When SiAs (P-3m1) is calculated with r2SCAN+D4, the bulk modulus is 35 GPa.
We ran r2SCAN+rVV10 on Ti3InB (Pm-3m) and found that its bulk modulus is 134 GPa.
We ran r2SCAN+rVV10 on C40 VSi2 (P6422) and found that its bulk modulus is 191 GPa. In experiments on it, the bulk modulus is 167.2 GPa (single crystal, Hill average of measured single-crystal elastic constants).
We ran r²SCAN on chalcopyrite magnesium silicon nitride (I-42d) and found that its bulk modulus is 188 GPa. Experiment gives MgSiN2 (Pna21) a bulk modulus of 184 GPa (powder).
When hexagonal Mn6Sn6Zr (P6/mmm) is calculated with r²SCAN, the bulk modulus is 69 GPa.
We ran r²SCAN on tetragonal HfNbSi (P4/nmm) and found that its bulk modulus is 166 GPa.
When tetragonal Er5GeS4 (I4/m) is calculated with r²SCAN, the bulk modulus is 97 GPa.
We ran r²SCAN on orthorhombic B4F9P (Pnma) and found that its bulk modulus is 7 GPa.
When pyrochlore Y2Ti2O7 (Fd-3m) is calculated with r²SCAN, the bulk modulus is 204 GPa. When it is measured, the bulk modulus is 204 GPa (high-pressure X-ray diffraction).
We ran r²SCAN on cubic Cd31MoSe32 (Pm-3m) and found that its bulk modulus is 67 GPa.
When LuSc(BO3)2 (R-3) is calculated with r²SCAN, the bulk modulus is 168 GPa.
We ran r²SCAN on cubic Cu4LiTm (F-43m) and found that its bulk modulus is 99 GPa.
We ran r2SCAN+rVV10 on monoclinic BCl5Y4 (C2/m) and found that its bulk modulus is 38 GPa.
We ran r2SCAN+rVV10 on tetragonal BiSc4Te3 (I4/mmm) and found that its bulk modulus is 69 GPa.
We ran r²SCAN on BaAg5Al7 (Imm2) and found that its bulk modulus is 79 GPa.
When tetragonal AlFeSi (I4mm) is calculated with r²SCAN, the bulk modulus is 164 GPa.